Computed values

1. Bi2 Ni1 (110) (space group Pa$\bar{3}$, no. 205), 6.9 Å film: vdW-DF3-opt1 (remark: doubtful: it includes the strain energy of another functional's geometry) E$_{surf}$ 0.7 J m⁻²
2. Al5PSb3As (space group Cm): DFT-PBEsol computed band gap E$_{g}$ 0.7 eV
3. Hf1 Sb2 Sc1 Ti2 (100) (space group I4mm, no. 107), 3.9 Å film: DFT-HSE06 (remark: doubtful: it includes the strain energy of another functional's geometry) E$_{surf}$ 1.7 J m⁻²
4. copper thiophosphate (Cu$_{3}$PS$_{4}$) (space group P$\bar{4}$3m, no. 215): DFT-r2SCAN a-axis lattice constant 5.159 Å
5. Mn1 Pd1 S2 (10$\bar{1}$0) (space group R$\bar{3}$m, no. 166), 3.6 Å film: DFT-PBEsol work function Φ 5.2 eV
6. Cd1 Mg1 Y2 Zn3 (space group Cm, no. 8): DFT-r2SCAN average distance between Zn and its 5 nearest neighbours 2.750 Å, average distance between Cd and its 5 nearest neighbours 2.736 Å
7. Br7 Na2 Te1 Tl6 (space group Cm, no. 8), middle pair: DFT-r2SCAN (remark: doubtful) computed largest spacing between adjacent energy levels near the Fermi level 1.195 eV
8. Ca1 Ge1 Pd2 Si1 (space group I4mm, no. 107), substitutional Sn impurity at the Si site, 1 in 5: PET-OMAD-S (machine-learned potential) substitution energy 0.6 eV
9. B1 magnesium oxide, substitutional Nb impurity at the Mg site, 12.5% Nb: DFT-r2SCAN cell spin magnetic moment 3 Bohr magnetons, highest spin moment of any atom 1.690 Bohr magnetons
10. Au2 Ca3 Sb4 Zn2 (space group P$\bar{3}$m1, no. 164), neutral Sb-on-Zn antisite, 44-atom cell: HSE03 D(E) averaged from about 0.4 eV below to about 0.4 eV above E$_{F}$ 0.127 states/eV per atom
11. As2 Ca1 Co1 Ru1 (100) (space group I$\bar{4}$m2, no. 119), 7.9 Å film: DFT-HSE06 computed band gap E$_{g}$ 0.0 eV
12. ordered Ga$_{0.75}$Al$_{0.25}$P (space group I2$_{1}$2$_{1}$2$_{1}$, no. 24): DFT-r2SCAN a-axis lattice constant 5.461 Å, cell length b 5.462 Å, unit-cell edge length c 21.82 Å
13. Fr2RbNbTe4 (space group I-42m), (100) surface, 9.2 Å film: HSEsol (remark: doubtful: the cells may differ in a second way, such as a distortion that only some of them made, so their differences needn't come from the stated change) E$_{vac}$ − E$_{CBM}$ 3.3 eV
14. Al8 Mn4 Y1 (space group I4/mmm, no. 139), neutral vacancy on the Mn sublattice, 26-atom cell, from the pure elements: PET-OMat-S (machine-learned potential) formation enthalpy 1.7 eV
15. SnSi3CGe3 (space group Amm2): HSE12s D(E) averaged from about 0.4 eV below to about 0.4 eV above E$_{F}$ 0.215 states/eV per atom
16. ZnSnF6 (space group R-3): DFT-r2SCAN a-axis lattice constant 5.138 Å, unit-cell edge length c 13.94 Å [observed: a = 5.216, c = 13.801 Å (diffraction)]